Within rVV10, Pb₆SSeTe₄ (space group P3m1, trigonal) is found to have a D$_{calc}$ of 7.725 g/cm³, a nearest-neighbor distance averaged over all atoms of 3.192 Å, an a of 4.554 Å, a lattice parameter c of 22.32 Å and an average first-shell bond length around the Pb site of 3.193 Å. LiSi2Sb3 (space group Imm2) was studied in HISS (remark: doubtful), where its calculated band gap E$_g$ equals 0.22 eV. trigonal Ca$_2$Li$_3$ intermetallic (space group #164) was studied in PET-MAD-S 1.6 (machine-learned potential), where its bulk modulus B$_0$ equals 14 GPa. cubic ordered MgZn$_{0.25}$Cd$_{0.75}$In (space group #215) was studied in PBEsol, where its formation energy equals -0.03 eV per atom. rhombohedral As$_3$BIn$_4$P$_2$ (space group #160) was studied in HSE06 (remark: doubtful: it includes the strain energy of another functional's geometry), where its formation energy equals -0.08 eV per atom. AgAlO2 (space group P63/mmc) was studied in r2SCAN, where its atomic volume equals 11.0 Å³ per atom. When AgAlO2 (P63/mmc) is measured, the volume is 11.09 Å³/atom (diffraction). monoclinic zirconium platinum sulfide (ZrPt$_2$S$_6$) (space group #12) was studied in r²SCAN+D3(BJ), where its atomic volume equals 20.5 Å³ per atom. Within HSE06, LaCu2Zn2 (space group I4/mmm) (+2% biaxial strain in the (110) plane) is found to have an atomic volume of 19.0 Å³ per atom. rocksalt NSc was studied in optB88-vdW, where its D(E) averaged from about 0.2 eV below to about 0.2 eV above E$_F$ equals 0.019 states/eV per atom. Sr4Se2BrCl3 (space group Cm) (on the lattice of Sr4Te2BrCl3) was studied in DD-r²SCANH, where its calculated band gap E$_g$ equals 5.40 eV. Within GW (G0W0@r²SCAN), rhombohedral S$_5$SeSn$_3$ (space group #146) (under uniaxial strain of -2.25% in the [11-20] direction, other dimensions fixed) is found to have a calculated band gap E$_g$ of 2.21 eV. tetragonal lanthanum copper telluride (LaCuTe) (space group #129) (constrained to the LaAuTe lattice) was studied in PBEsol, where its D(E) averaged from about 0.2 eV below to about 0.2 eV above E$_F$ equals 0.183 states/eV per atom.